{"formula": "intermetallic Ti4RhAg", "sg": "P4/mmm", "xc": "DFT-PBEsol", "electron-phonon resistivity at 300 K [μΩ-cm]": 24}
{"formula": "Bi2TeS", "sg": "R3m", "xc": "DFT-r2SCAN", "frequency of the lowest Γ-point optical mode (negative values denote imaginary frequencies) [cm^-1]": -84.82}
{"formula": "intermetallic MoRu2Co", "sg": "P4/mmm", "xc": "MS2", "density of states N(E) averaged over approximately EF ± 0.2 eV [states/eV per atom]": 0.785, "average vF [10⁵ m/s]": 4.180}
{"formula": "intermetallic MnIr2", "sg": "Cmmm", "case": "+2.4% strain applied along the [010] axis", "xc": "SevenNet-l3i5 (machine-learned potential)", "frequency of the lowest Γ-point optical mode (negative values denote imaginary frequencies) [cm^-1]": 79.00}
{"formula": "ordered Sr0.25Ca0.75S", "sg": "P4/mmm", "case": "uniaxial [110] strain of +1.5%, laterally clamped", "xc": "DFT-r2SCAN", "E(ε) − E(0) [meV per atom]": 2.113, "uniaxial normal stress (compression negative) [GPa]": 1.789}
{"formula": "ordered Zr1.75Ti0.25N", "sg": "Imm2", "xc": "DFT-r2SCAN", "average volume per atom [Å^3/atom]": 16}
{"formula": "ordered Ga0.4Al0.6N", "sg": "Imm2", "xc": "DFT-r2SCAN", "bulk modulus B0 [GPa]": 206}
{"formula": "NbS2 (niobium disulphide)", "sg": "P63/mmc", "xc": "HSE06+D3(BJ)", "enthalpy of formation [eV/atom]": -1.3, "experimental value": "NbS2 (phase not stated): formation enthalpy -356 kJ/mol, or -1.23 eV/atom (298.15 K)"}
{"formula": "TiTaN2", "sg": "Pmmn", "xc": "PET-OMat-S (machine-learned potential)", "frequency of the lowest Γ-point optical mode (negative values denote imaginary frequencies) [cm^-1]": 131.6}
{"formula": "Ti8Pd", "sg": "I4/mmm", "xc": "HISS", "density of states N(E) averaged over approximately EF ± 0.2 eV [states/eV per atom]": 1.163}
{"formula": "lanthanum yttrium lutetium oxide (LaY2LuO6)", "sg": "P3m1", "case": "(0001) in-plane biaxial strain of -1%", "xc": "DSH+SOC", "calculated energy band gap [eV]": 6.7}
{"formula": "CaSnSe2", "sg": "R-3m", "xc": "DFT-PBEsol", "remark": "doubtful", "static relative permittivity": 34}
{"formula": "Pb5SeTe4", "sg": "C2/m", "case": "+2% biaxial strain in the (010) plane", "xc": "DFT-r2SCAN", "calculated lowest direct bandgap [eV]": 1.002}
{"formula": "SbTaO4", "sg": "I41/a", "xc": "DFT-HSE06", "electron effective mass m* [m₀]": 0.83}
{"formula": "Fe3Ni3Ga2", "sg": "Fmmm", "xc": "DFT (LDA)", "remark": "doubtful: it includes the strain energy of another functional's geometry", "enthalpy of formation [eV/atom]": -0.1}
{"formula": "MgIrP", "sg": "P-6m2", "xc": "optB88-vdW", "remark": "doubtful", "average vF [10⁵ m/s]": 5.772}
{"formula": "Zn3TeS2", "sg": "I212121", "case": "(001) in-plane biaxial strain of +2%", "xc": "Stillinger-Weber (force field)", "average volume per atom [Å^3/atom]": 22}
{"formula": "cesium silver telluride (Cs3AgTe)", "sg": "P63/m", "case": "-0.5% strain applied along the [0001] axis", "xc": "r²SCAN+rVV10", "calculated energy band gap [eV]": 0.0}
{"formula": "Cs3BO3 (cesium orthoborate)", "sg": "P63/m", "xc": "DFT-r2SCAN", "remark": "without LO-TO splitting", "highest phonon wavenumber at q = 0 (without LO–TO splitting) [cm^-1]": 1205}
{"formula": "Li2CsSbBr6", "sg": "R-3", "xc": "DFT-PBEsol", "average volume per atom [Å^3/atom]": 35}
{"formula": "bismuth gallium oxide (BiGaO3)", "sg": "Cm", "case": "(001) in-plane biaxial strain of +1%", "xc": "DFT-PBEsol", "E(ε) − E(0) [meV per atom]": 1.640, "average in-plane normal stress (+ tensile, − compressive) [GPa]": 2.125}
{"formula": "KNaTa2O6", "sg": "Fm-3m", "xc": "DFT-HSE06", "calculated energy band gap [eV]": 3.6}
{"formula": "elemental bismuth-I", "case": "+1.5% strain applied along the [1-100] axis", "xc": "DFT-r2SCAN", "frequency of the lowest Γ-point optical mode (negative values denote imaginary frequencies) [cm^-1]": 82.53}
{"formula": "ZnIn4As4S", "sg": "R3m", "xc": "DFT-r2SCAN", "remark": "without LO-TO splitting", "highest phonon wavenumber at q = 0 (without LO–TO splitting) [cm^-1]": 306}
{"formula": "beryllium zinc sulfide (BeZnS2)", "sg": "P-4m2", "xc": "DFT (LDA)", "harmonic average of the effective mass of holes over crystal directions [m₀]": 0.421}
{"formula": "GaIn3P3Sb", "sg": "Cm", "xc": "DFT-HSE06", "calculated energy band gap [eV]": 0.3}
{"formula": "Cu2ZnSnS2Se2", "sg": "C2", "xc": "DFT-r2SCAN", "enthalpy of formation [eV/atom]": -0.5}
{"formula": "B3 magnesium telluride", "xc": "DFT (LDA)", "average volume per atom [Å^3/atom]": 32, "experimental value": "MgTe (P63mc): volume 32.42 Å³/atom (diffraction)"}
{"formula": "zirconium ruthenium silicide (Zr2Ru3Si)", "sg": "R-3m", "xc": "N12", "enthalpy of formation [eV/atom]": -0.7}
{"formula": "intermetallic MgYPdGa", "sg": "F-43m", "xc": "r²SCAN+D3(BJ)", "density of states N(E) averaged over approximately EF ± 0.2 eV [states/eV per atom]": 0.462, "average vF [10⁵ m/s]": 6.692, "direction-averaged ωp [eV]": 5.633, "orientationally averaged ρλ figure of merit [10⁻¹⁶ Ω m²]": 11.14}
{"formula": "strontium manganese phosphide (SrMn2P2)", "sg": "P-3m1", "case": "constrained to the CaMn2P2 lattice", "xc": "DFT-HSE06", "remark": "doubtful: it relaxed to a cell whose proportions differ from the given one's by over 8%", "magnetic moment [Bohr magnetons per atom]": 2.0}
{"formula": "Ga3BP4", "sg": "P-4m2", "case": "(001) in-plane biaxial strain of +0.75%", "xc": "DFT (LDA)", "average volume per atom [Å^3/atom]": 18}